[revPBE+D3(BJ)] orthorhombic Ag5PS4I2 in Amm2: calculated lowest direct bandgap = 1.401 eV
[GW (G0W0 from PBE)] Mg2ZnO3 in P-3m1: calculated lowest direct bandgap = 5.118 eV
[DFT (PBEsol)] tetragonal Cu4HfS4 in I-42m: calculated lowest direct bandgap = 1.379 eV
[revPBE+D3] Sn3GeO8 in Pmmm (remark: doubtful: the gap is so narrow that the bands may be crossed or inverted): calculated lowest direct bandgap = 0.081 eV
[DFT (PBE)] hexagonal ordered In0.5Al0.5N in P-6m2: calculated lowest direct bandgap = 1.496 eV [experimental value: In0.5Al0.5N (alloy, wurtzite, P63mc): optical gap = 2.56 eV (film, sputtered on sapphire, degenerate n-type 10^20-10^21 cm-3, Burstein-Moss shifted)]
[PBE+rVV10L] β-Si3N4 in P63/m: calculated lowest direct bandgap = 4.366 eV [experimental value: Si3N4 (c (cubic), Fd-3m): band gap = 4.8 eV]
[HSEsol] rhombohedral IGZO (InGaZnO4) in R3m, +1.6% (0001) biaxial strain: calculated lowest direct bandgap = 2.660 eV [experimental value: unstrained InGaZnO4 (R-3m): band gap = 3.5 eV (single crystal)]
[vdW-DF-cx] tetragonal zirconium diselenide (ZrSe2) in P42/nmc: calculated lowest direct bandgap = 0.569 eV [experimental value: ZrSe2 (P-3m1): smallest direct gap = 1.61 eV]
[HSE06@PBE] monoclinic ordered In0.5Ga1.5O3 in Cm: calculated lowest direct bandgap = 3.315 eV [experimental value: In0.5Ga1.5O3 (alloy, monoclinic beta-Ga2O3 type (dominant), C2/m): band gap = 4.55 eV (film)]
[HSE06@PBE] double perovskite MgPb2TeO6 in Fm-3m, (001) biaxial strain, ε∥ = +1%, ε⊥ = 0: calculated lowest direct bandgap = 3.789 eV
[DFT (PBEsol)] La2ScAlO6 in P4/mmm, at 6 GPa: calculated lowest direct bandgap = 2.814 eV
[GFN1-xTB (tight binding)] TiO2(B) in C2/m: calculated lowest direct bandgap = 2.124 eV [experimental value: TiO2 (anatase, I41/amd): smallest direct gap = 3.98 eV (experiment quoted from earlier work)]